Computed values

According to r2SCAN, K₃NiO₃ [P2₁/m, #11] has a calculated bandgap energy of 0.59 eV.
At the r2SCAN+rVV10 level, Cs2KNiO4 [P21/m] shows a calculated bandgap energy of 0.77 eV.
At the HSE06 level, Cd₃BeS₄ [Cmcm, #63] shows a calculated bandgap energy of 2.84 eV.
According to r2SCAN+U, V₄O₅ [C2/m, #12] has a calculated bandgap energy of 0.73 eV.
According to HSE06, Ti2N2ICl [Pmm2] has a calculated bandgap energy of 0.36 eV.
According to r2SCAN, Li₄Ti₃O₈ [C2, #5] has a calculated bandgap energy of 2.94 eV.
According to HSE06, AuThNTe [P4/nmm, #129] has a calculated bandgap energy of 1.27 eV.
At the HSE06 level, LiZrRhPb [F4̄3m, #216] shows a calculated bandgap energy of 1.58 eV.
At the HSEsol level, AgCd₂GaS₄ [I4̄, #82] shows a calculated bandgap energy of 1.91 eV. Measurements on AgCd2GaS4 (Pmn21) find a band gap of 2.15 eV (300 K).
At the r2SCAN level, Fe₃IrN [Pm3̄m, #221] shows a calculated bandgap energy of 0.00 eV.
At the GW (G0W0@HSE06) level, Sc₂AlO₃N [R3m, #160] (start: HSE06) shows a calculated bandgap energy of 4.41 eV.
According to r2SCAN, Co2AuBe2 [I4/mmm] has a calculated bandgap energy of 0.00 eV.
According to r2SCAN, ZrH [P42/m] has a calculated bandgap energy of 0.00 eV.
At the HSE06 level, AlPS4 [P222] shows a calculated bandgap energy of 3.67 eV.
At the r2SCAN level, KNiH3 [Pm-3m] shows a calculated bandgap energy of 0.90 eV.
According to HSE06, NaBiNi2O6 [P312] has a calculated bandgap energy of 2.44 eV.
According to DD-r2SCANH with spin-orbit coupling, ordered BSe₀.₂₅S₀.₇₅ [P3̄m1, #164] has a calculated bandgap energy of 3.65 eV.
At the HSE06 level, SOCl2 [P21/c] shows a calculated bandgap energy of 4.88 eV.
According to HSE06, Rb₃AcV₂O₈ [P3̄m1, #164] has a calculated bandgap energy of 5.20 eV.
At the HSE06 level, CdTeO4 [P2/c] shows a calculated bandgap energy of 2.32 eV.
At the HSE06 level, CaHgO2 [R-3m] shows a calculated bandgap energy of 3.90 eV.
According to DD-r2SCANH with spin-orbit coupling, AcNbO₄ [I4₁/a, #88] has a calculated bandgap energy of 7.22 eV.
According to HSEsol, Al2Se3 [Cmc21] has a calculated bandgap energy of 3.38 eV. Measurements on Al2Se3 (α) find a band gap of 3.1 eV.
According to HSE06, Ba2BiO3I [R-3] has a calculated bandgap energy of 4.59 eV.
According to r2SCAN0, KPF₆ [Fm3̄m, #225] has a calculated bandgap energy of 11.00 eV.
According to r2SCAN+rVV10, Ca2SbSI5 [C2/m] has a calculated bandgap energy of 1.80 eV.
According to r2SCAN, Cs₃Ag₄Te₃Cl [P6̄m2, #187] has a calculated bandgap energy of 1.08 eV.
At the HSE06+D3 level, antiperovskite Ag₃SBr shows a calculated bandgap energy of 2.09 eV. In experiments on Ag3SBr (cubic anti-perovskite, Pm-3m), the band gap is 0.97 eV (film, photothermal deflection spectroscopy).
At the HSE06 level, HBrO₃ [Cc, #9] shows a calculated bandgap energy of 4.92 eV.
According to HSE06, NaLiMg2Bi2 [P-3m1] has a calculated bandgap energy of 0.72 eV.
At the G0W0 with spin-orbit coupling level, Au2BrCl [I41md] shows a calculated bandgap energy of 2.51 eV.
At the r2SCAN level, LaThS₂ [R3̄m, #166] shows a calculated bandgap energy of 0.00 eV.